Simulation summary

At the AM05 level, Al1 Hf1 Pt1 Rh1 (I-4m2, no. 119) shows a density of states within about 0.4 eV of the Fermi level of 0.368 states/eV per atom.
According to HISS, As3 Cu4 Ge1 Sr2 (C222, no. 21) has a density of states within about 0.4 eV of the Fermi level of 0.237 states/eV per atom.
At the rev-vdW-DF2 level, ZrTiTeSe2S (P2/m) shows a density of states within about 0.4 eV of the Fermi level of 0.344 states/eV per atom and an energy of mixing from ZrTiSe2S2 and ZrTiTe2Se2 in the P2/m structure of 5.975 meV/atom.
At the r2SCAN level, a neutral Au-on-Bi antisite in AuNiBi (F-43m) (24-atom cell) shows a density of states within about 0.4 eV of the Fermi level of 0.583 states/eV per atom.
As measured, UPtAl (P-62m) has an ordered moment of 1.18 μB (for U, 2 K, polarised neutron diffraction in 9.6 T). According to LDA, UPtAl (P-62m) has a density of states within about 0.4 eV of the Fermi level of 1.959 states/eV per atom, a spin polarisation near the Fermi level of 58.18 % and a largest spin moment on one atom of 1.712 μB.
According to optB88-vdW, Sc substituting for Ti in TiMoGe4 (C2/m) (1 in 6) has a density of states within about 0.4 eV of the Fermi level of 0.419 states/eV per atom.
At the optB86b-vdW level, P2 Rh2 Sr1 (I4/mmm, no. 139) shows a density of states within about 0.4 eV of the Fermi level of 0.664 states/eV per atom.
At the PBEsol level, a Ta substitutional on U (Ta_U) in Ga5 Rh1 U1 (P4/mmm, no. 123) (1-in-4 replacement) (remark: doubtful) shows a density of states within about 0.4 eV of the Fermi level of 0.698 states/eV per atom, a spin polarisation near the Fermi level of 1.75 %, a net spin moment of the cell of 2.32 μB and a largest spin moment on one atom of 1.651 μB.
At the BEEF-vdW level, Rh3CoGa4 (P4/mmm) shows a density of states within about 0.4 eV of the Fermi level of 0.405 states/eV per atom, a spin polarisation near the Fermi level of 7.80 % and a largest spin moment on one atom of 0.533 μB.
According to r2SCAN+D4+SOC, Ca2LaN2 (R-3m) has a density of states within about 0.4 eV of the Fermi level of 0.173 states/eV per atom.
According to LDA, W substituting for Zr in ZrTi4Co (P4/mmm) (1 in 4) has a density of states within about 0.4 eV of the Fermi level of 1.196 states/eV per atom, a net spin moment of the cell of 0.005 μB and a largest spin moment on one atom of 0.002 μB.
At the r2SCAN+SOC level, Ca1 Co2 Ge1 Si1 (I4mm, no. 107) shows a density of states within about 0.4 eV of the Fermi level of 0.442 states/eV per atom.
At the PBEsol level, a Ga substitutional on Co (Ga_Co) (next to 10 Co and 2 Cu) in Co6 Cu1 (C2/m, no. 12) (1-in-30 replacement) shows a density of states within about 0.4 eV of the Fermi level of 1.060 states/eV per atom, a spin polarisation near the Fermi level of -60.97 %, a net spin moment of the cell of 45.15 μB and a largest spin moment on one atom of 1.635 μB.
At the LDA level, the neutral Ge vacancy (V_Ge) (site 2 of 3) in C3 Ge3 Si4 Sn2 (Pm, no. 6) (cell size N_atoms = 24) shows a density of states within about 0.4 eV of the Fermi level of 0.209 states/eV per atom.
At the r2SCAN level, O4 Ru1 W1 (Cmmm, no. 65) shows a density of states within about 0.4 eV of the Fermi level of 0.424 states/eV per atom.
At the r2SCAN level, Ta5Pd (P-1) shows a density of states within about 0.4 eV of the Fermi level of 0.723 states/eV per atom.
According to HSE06, neutral antisite Si on the Nb sublattice (Si_Nb) in Ge1 Nb1 Si3 W1 (P4mm, no. 99) (cell size N_atoms = 24) has a density of states within about 0.4 eV of the Fermi level of 0.238 states/eV per atom.
At the HSE06 level, neutral antisite Ti on the Nb sublattice (Ti_Nb) in K3 Nb2 O9 Ti1 (P-3m1, no. 164) (cell size N_atoms = 30) shows a density of states within about 0.4 eV of the Fermi level of 0.371 states/eV per atom.
At the PBEsol level, a Ni substitutional on Si (Ni_Si) in Ca2 Ir3 Si1 (R-3m, no. 166) (1-in-4 replacement) shows a density of states within about 0.4 eV of the Fermi level of 0.711 states/eV per atom.
At the TASK level, Pd1 Pt4 Zr1 (Cmcm, no. 63) shows a density of states within about 0.4 eV of the Fermi level of 0.545 states/eV per atom.
According to HSE06, an Al substitutional on Ga (Al_Ga) (next to 8 Ga, 2 La and 2 Sc) in Ga6 La1 Sc1 (P4/mmm, no. 123) (1-in-24 replacement) has a density of states within about 0.4 eV of the Fermi level of 0.367 states/eV per atom.
At the BLYP level, the neutral P vacancy (V_P) (9-fold site) in Mn1 P1 Pd1 (P31m, no. 157) (cell size N_atoms = 27) shows a density of states within about 0.4 eV of the Fermi level of 0.630 states/eV per atom, a spin polarisation near the Fermi level of -39.80 %, a net spin moment of the cell of 24.09 μB and a largest spin moment on one atom of 2.769 μB.
At the AM05 level, Cr1 Mo1 O8 Sr4 (Cmmm, no. 65) shows a density of states within about 0.4 eV of the Fermi level of 0.286 states/eV per atom, a spin polarisation near the Fermi level of -65.07 % and a largest spin moment on one atom of 2.377 μB.
According to r2SCAN, the neutral Ti vacancy (V_Ti) (11-fold site) in Ni4 P4 Ti5 (P-1, no. 2) (cell size N_atoms = 26) has a density of states within about 0.4 eV of the Fermi level of 0.672 states/eV per atom.
At the MS-B86bl level, ScZrRuIr (Imm2) shows a density of states within about 0.4 eV of the Fermi level of 0.332 states/eV per atom.
According to rev-vdW-DF2, Al12 Fe1 Mn1 (Amm2, no. 38) has a density of states within about 0.4 eV of the Fermi level of 0.304 states/eV per atom.
At the PBEsol level, substitutional In (In_Ag) in silver (Ag) (1-in-27 replacement) (remark: doubtful) shows a density of states within about 0.4 eV of the Fermi level of 0.311 states/eV per atom.
At the TM level, neutral antisite Al on the Ir sublattice (Al_Ir) in Al3 Ir2 Rh1 Zr3 (P31m, no. 157) (cell size N_atoms = 27) shows a density of states within about 0.4 eV of the Fermi level of 0.535 states/eV per atom.
At the PBEsol level, TiPd7Cu4 (P-3m1) shows a density of states within about 0.4 eV of the Fermi level of 0.669 states/eV per atom, an elastic constant C11 of 282.8 GPa, an elastic constant C12 of 157.1 GPa, an elastic constant C13 of 115.7 GPa, an elastic constant C33 of 327.9 GPa and an elastic constant C44 of 24.88 GPa.
According to r2SCAN+rVV10, Mg2AuSn (P4/mmm) has a density of states within about 0.4 eV of the Fermi level of 0.304 states/eV per atom.
According to PBEsol, the neutral Ir vacancy (V_Ir) (next to 12 Ir) in Ir7 W1 (Fm-3m, no. 225) (cell size N_atoms = 32) has a density of states within about 0.4 eV of the Fermi level of 0.757 states/eV per atom.
At the LDA level, Fe5Pd7 (C2/m) shows a density of states within about 0.4 eV of the Fermi level of 0.878 states/eV per atom, a spin polarisation near the Fermi level of -57.28 % and a largest spin moment on one atom of 3.183 μB.